## rock-salt SSc (space group Fm-3m, #225), +1% biaxial strain parallel to (111)
PBEsol results
remark: without LO-TO splitting
top zone-centre optical mode: 320 cm^-1

## CN2NbZr2 (space group I4mm, #107)
PBEsol results
remark: without LO-TO splitting
top zone-centre optical mode: 603 cm^-1

## Be (space group P63/mmc, #194), under 2.5 GPa pressure
r2SCAN results
remark: without LO-TO splitting
top zone-centre optical mode: 724 cm^-1

## AlIn2Sb3 (space group I-4m2, #119)
PBEsol results
remark: without LO-TO splitting
top zone-centre optical mode: 304 cm^-1

## AlRuTi2 (space group P3m1, #156)
PET-MAD-S 1.6 (machine-learned potential) results
remark: without LO-TO splitting
top zone-centre optical mode: 350 cm^-1

## NaSbTe2 (space group R-3m, #166)
PBEsol results
remark: without LO-TO splitting
top zone-centre optical mode: 164 cm^-1

## omega-Zr (space group P6/mmm, #191)
PBEsol results
remark: without LO-TO splitting
top zone-centre optical mode: 148 cm^-1

## InGaB2N4 (space group I-4)
PBEsol results
remark: without LO-TO splitting
top zone-centre optical mode: 852 cm^-1

## Li2O (space group Fm-3m, #225)
PBEsol results
remark: without LO-TO splitting
top zone-centre optical mode: 539 cm^-1
measured: highest zone-centre phonon 520 cm⁻¹ (antifluorite, powder, Raman spectroscopy)

## rock-salt ClTl (space group Fm-3m, #225)
LDA results
remark: without LO-TO splitting
top zone-centre optical mode: 92 cm^-1
measured: ClTl (Pm-3m): zone-centre TO phonon 63 cm⁻¹ (infrared reflectivity oscillator fit)

## CdLiP (space group F-43m, #216), constrained to the LiZnP lattice
optB88-vdW results
remark: without LO-TO splitting
top zone-centre optical mode: 373 cm^-1

## HfTi2C3 (space group P-3m1)
r2SCAN results
remark: without LO-TO splitting
top zone-centre optical mode: 700 cm^-1